Q: What does r2SCAN+rVV10 give for NiPtSi2 (space group #99)?
A: The average DOS within approximately ±0.4 eV of the Fermi level is 0.257 states/eV per atom.

Q: What does r2SCAN give for the B_{C} defect in CsCNS (space group #62) (1-in-8 replacement)?
A: The calculated largest spacing between adjacent energy levels near the Fermi level is 3.564 eV and the calculated electronic gap between occupied and empty levels is 0.988 eV.

Task: estimate the PBEsol+D3 result for La3SiI5(100) (space group #2) (thickness t = 7.8 Å).
Answer: WF 3.3 eV

Q: What does LDA give for Al substituting for Pb in rock-salt PbTe (space group Fm-3m) (1 in 16) (remark: doubtful: the moment doesn't fit the electron count, so bands are partly filled on this k-mesh)?
A: The total spin magnetic moment of the cell is 0.719 μ_B and the max. atomic spin moment ms is 0.213 μ_B.

Q: What does GLLB-SC give for Zn3CdMg2Se6 (space group #157)?
A: The electron band mass is 0.16 m0.

Q: What does PBEsol give for the S_{N} defect (site 1 of 2) in beta-silicon nitride (space group #176) (1-in-16 replacement) (remark: doubtful: it includes the strain energy of another functional's geometry)?
A: The energy of substitution is 4.9 eV.

Q: What does PBEsol give for a neutral Li vacancy (next to 1 Br and 5 Cl) in Li4Cl3Br (space group C2/m) (under +3% of biaxial strain in the (001) plane ({311} on the underlying cubic axes), 32-atom cell) (remark: doubtful: the moment doesn't fit the electron count, so bands are partly filled on this k-mesh)?
A: The total spin magnetic moment of the cell is 0.631 μ_B and the max. atomic spin moment ms is 0.111 μ_B.

Task: estimate the r2SCANh result for the In_{Si} defect (site 5 of 7) in SnSi7C8 (space group #8) (1-in-14 replacement) (remark: doubtful).
Answer: total spin magnetic moment of the cell 0.000 μ_B and max. atomic spin moment ms 0.006 μ_B

Q: What does PW91 give for WHfTe8(100) (space group #89) (thickness t = 13.0 Å) (remark: doubtful: it includes the strain energy of another functional's geometry)?
A: The surface energy per unit area is 0.1 J m⁻².

Q: What does PBE give for a sheet of WMoS4 (space group Cm) (2 layers)?
A: The calculated band gap Eg is 1.2 eV.
When WMoS4 (alloy, P63/mmc) is measured, the optical gap is 1.87 eV (1 layer, reflectance contrast at room temperature).

Task: estimate the PBE result for CdPbTe2(11-20) (space group #166) (thickness t = 4.5 Å).
Answer: electron affinity 3.9 eV

Q: What does LDA give for Bi2Sb2Se3Te3(010) (space group #12) (thickness t = 4.2 Å)?
A: The electron affinity is 3.4 eV.

Task: estimate the r2SCAN result for the V_{Cr}^{0} defect in CrNbHfN3 (space group #156) (24-atom supercell).
Answer: average DOS within approximately ±0.4 eV of the Fermi level 0.200 states/eV per atom

Q: What does PET-OMAD-S (machine-learned potential) give for Zn3CdSe4 (space group P-43m)?
A: The ΔEf is -0.6 eV per atom.

Q: What does PBEsol+D3 give for CdMgAsCl(11-20) (space group #156) (thickness t = 8.8 Å) (remark: doubtful: it includes the strain energy of another functional's geometry)?
A: The surface energy per unit area is 0.3 J m⁻².

Task: estimate the LDA result for InSc2N3 (space group #71) (remark: doubtful).
Answer: directionally averaged hole effective mass (harmonic mean) 0.572 m0

Q: What does PET-OMat-S (machine-learned potential) give for the Bi_{Zr} defect (site 2 of 2) in Zr3HfO8 (space group #25) (1-in-6 replacement)?
A: The energy of substitution is 7.9 eV.

Task: estimate the PBE result for the As_{Se} defect in Sc4O3Se2S (space group #5) (1-in-8 replacement).
Answer: unit-cell parameter a 10.10 Å, b-axis lattice constant 5.995 Å, unit-cell parameter c 6.509 Å, average distance from the dopant site to its 4 nearest neighbors 2.688 Å and ΔV/V (per-atom volumes) 0.046 %

Q: What does LDA give for a 2D slab of 3R-niobium disulfide (space group #160) (layer count 1)?
A: The average DOS within approximately ±0.2 eV of the Fermi level is 0.853 states/eV per atom.

Q: What does HSE06@PBE give for Al4GaP5(100) (space group #82) (thickness t = 13.1 Å)?
A: The calculated band gap Eg is 1.5 eV.

Task: estimate the r2SCAN+rVV10 result for V2W2MoC3N2 (space group Cm).
Answer: average DOS within approximately ±0.4 eV of the Fermi level 0.174 states/eV per atom

Q: What does PBE give for the (100) surface of InGaAlAs3 (space group Imm2) (8.2 Å film) (remark: doubtful: it includes the strain energy of another functional's geometry)?
A: The surface energy per unit area is 0.5 J m⁻².

Q: What does MACE-MPA-0 (machine-learned potential) give for the Ni_{Hf}^{0} defect in Ni2PdHfGe2 (space group #99) (supercell size: 24 atoms, reference: pure elements)?
A: The E_f is 1.8 eV.

Task: estimate the rev-vdW-DF2 result for Ge2SbAlSe5 (space group #156).
Answer: calculated Eg (direct) 0.573 eV

Task: estimate the PBEsol result for zinc oxide(110) (space group #216) (thickness t = 8.1 Å).
Answer: surface energy per unit area 1.0 J m⁻²

Task: estimate the PET-MAD-S 1.6 (machine-learned potential) result for InKTe2(101) (space group #140) (thickness t = 8.5 Å).
Answer: surface energy per unit area 0.4 J m⁻²

Task: estimate the WC result for a sheet of BiSb3Se4Te2 (remark: doubtful: it includes the strain energy of another functional's geometry).
Answer: ΔEf -0.2 eV per atom

Task: estimate the AM05 result for PbGe (space group #216).
Answer: average DOS within approximately ±0.2 eV of the Fermi level 0.191 states/eV per atom and mean carrier speed at the Fermi energy 7.926 10⁵ m/s

Task: estimate the HSE03 result for Sc2In2GaN5 (space group Cm).
Answer: calculated largest spacing between adjacent energy levels near the Fermi level 2.557 eV and calculated electronic gap between occupied and empty levels 2.557 eV

Q: What does r2SCAN give for the Sr_{K} defect in RbKH2 (space group #123) (1-in-8 replacement)?
A: The calculated largest spacing between adjacent energy levels near the Fermi level is 2.960 eV and the calculated electronic gap between occupied and empty levels is 0.000 eV.

Q: What does PBE give for Cd substituting for Ga (site 2 of 2) in GaAl2N3 (space group P3m1) (1 in 8)?
A: The energy of substitution is 4.0 eV.

Task: estimate the revTPSS result for ZnSr2TeO6 (space group #225).
Answer: electron band mass 0.23 m0